First-principles data

monoclinic TaTi$_3$Si$_3$Ge [Pm] by PET-OMat-S (machine-learned potential) (remark: without LO-TO splitting) → highest Γ-point phonon frequency 445 cm-1
hexagonal SmNd [P6$_3$/mmc] by MACE-MPA-0 (machine-learned potential) (remark: without LO-TO splitting) → highest Γ-point phonon frequency 75 cm-1
cubic Mg$_3$Sb$_2$P$_4$ [P$\bar{4}$3m], biaxially strained by +2.4% in the (001) plane by MACE-MPA-0 (machine-learned potential) (remark: without LO-TO splitting) → highest Γ-point phonon frequency 264 cm-1
trigonal K$_4$SbTaO$_6$ [P3], -1.5% [0001] uniaxial strain by SevenNet-l3i5+D3(BJ) (machine-learned potential) (remark: without LO-TO splitting) → highest Γ-point phonon frequency 785 cm-1
MgZnO2 [P-4m2], +1% biaxial strain in the (001) plane by rigid-ion Morse (force field) (remark: without LO-TO splitting) → highest Γ-point phonon frequency 596 cm-1
PtNiGeSi [Pm] by MACE-MPA-0 (machine-learned potential) (remark: without LO-TO splitting) → highest Γ-point phonon frequency 361 cm-1
ZrOS [P213] by PBEsol (remark: without LO-TO splitting) → highest Γ-point phonon frequency 584 cm-1
löllingite-type RuAs$_2$, biaxially strained by +1% in the (001) plane by r2SCAN (remark: without LO-TO splitting) → highest Γ-point phonon frequency 293 cm-1
trigonal ZrMoN$_2$ [P$\bar{3}$m1] by MACE-MPA-0 (machine-learned potential) (remark: without LO-TO splitting) → highest Γ-point phonon frequency 478 cm-1
trigonal ordered Sn$_{0.25}$Ge$_{0.375}$Si$_{0.375}$ [P3m1] by MACE-MPA-0 (machine-learned potential) (remark: without LO-TO splitting) → highest Γ-point phonon frequency 379 cm-1
trigonal BaSb$_2$O$_6$ [P$\bar{3}$1m], biaxially strained by +1.2% in the (0001) plane by CHGNet 0.3.0 (machine-learned potential) (remark: without LO-TO splitting) → highest Γ-point phonon frequency 564 cm-1
hexagonal NbP [P$\bar{6}$m2], biaxially strained by -0.75% in the (10$\bar{1}$0) plane by optB88-vdW (remark: without LO-TO splitting) → highest Γ-point phonon frequency 363 cm-1 [measured: unstrained NbP (I41md): highest zone-centre phonon 391 cm⁻¹ (single crystal, Raman at room temperature)]
trigonal KPtS$_6$I [P312] by MACE-MPA-0 (machine-learned potential) (remark: without LO-TO splitting) → highest Γ-point phonon frequency 326 cm-1
PtCo2NiSi4 [Pm] by MACE-MPA-0 (machine-learned potential) (remark: without LO-TO splitting) → highest Γ-point phonon frequency 391 cm-1
trigonal Mg$_2$PBr [P3m1], biaxially strained by -3.6% in the (0001) plane by PBE (remark: without LO-TO splitting) → highest Γ-point phonon frequency 345 cm-1
HgO [P63mc] by PBEsol (remark: without LO-TO splitting) → highest Γ-point phonon frequency 292 cm-1
RbOH [Cmcm], +2% biaxial strain in the (001) plane, other dimensions held by revPBE (remark: doubtful: it relaxed to a cell whose proportions differ from the given one's by over 8%; without LO-TO splitting) → highest Γ-point phonon frequency 3603 cm-1
hexagonal K$_2$LiAs [P6$_3$/mmc] by PET-MAD-S 1.6 (machine-learned potential) (remark: without LO-TO splitting) → highest Γ-point phonon frequency 273 cm-1
AlBAs2 [R3m], +1.5% uniaxial strain along [0001] by PET-OMAD-S (machine-learned potential) (remark: without LO-TO splitting) → highest Γ-point phonon frequency 610 cm-1
trigonal ordered In$_{0.5}$Ga$_{0.5}$N [P3m1], biaxially strained by +1% in the (0001) plane by PET-OMat-S (machine-learned potential) (remark: without LO-TO splitting) → highest Γ-point phonon frequency 610 cm-1
tetragonal CoNi$_2$Sn$_6$ [I4/mmm] by PBE (remark: without LO-TO splitting) → highest Γ-point phonon frequency 176 cm-1
L10-ordered MnGa by PBE (remark: without LO-TO splitting) → highest Γ-point phonon frequency 262 cm-1
rhombohedral ZnSiN$_2$ [R$\bar{3}$m], biaxially strained by -3% in the (0001) plane by PBE (remark: without LO-TO splitting) → highest Γ-point phonon frequency 748 cm-1
trigonal WTaAl$_2$ [P3m1] by PET-MAD-S 1.6 (machine-learned potential) (remark: without LO-TO splitting) → highest Γ-point phonon frequency 399 cm-1
SnSSe, atomically thin sheet by PBE (remark: without LO-TO splitting) → highest Γ-point phonon frequency 315 cm-1
orthorhombic ordered W$_{0.5}$Mo$_{0.5}$ [Cmmm], biaxially strained by -1.5% in the (001) plane by PBEsol (remark: without LO-TO splitting) → highest Γ-point phonon frequency 251 cm-1
hcp La [P63/mmc], -0.8% biaxial strain in the (0001) plane by PBEsol (remark: without LO-TO splitting) → highest Γ-point phonon frequency 82 cm-1
tetragonal HfSi$_5$N$_8$ [I$\bar{4}$] by LDA (remark: without LO-TO splitting) → highest Γ-point phonon frequency 974 cm-1
Sb2Te3 [R-3m] by PET-MAD-S 1.6+D3(BJ) (machine-learned potential) (remark: without LO-TO splitting) → highest Γ-point phonon frequency 179 cm-1 [measured: highest zone-centre phonon 165 cm⁻¹ (rhombohedral, Raman spectroscopy)]
In2AsSb [Pmn21] by r2SCAN (remark: without LO-TO splitting) → highest Γ-point phonon frequency 212 cm-1
tetragonal HfZr$_2$VN$_4$ [P4mm] by MACE-MPA-0 (machine-learned potential) (remark: without LO-TO splitting) → highest Γ-point phonon frequency 593 cm-1
L12 Pt$_3$Ag [Pm$\bar{3}$m], +1.5% biaxial (110) strain at constant perpendicular cell length by PBEsol (remark: without LO-TO splitting) → highest Γ-point phonon frequency 195 cm-1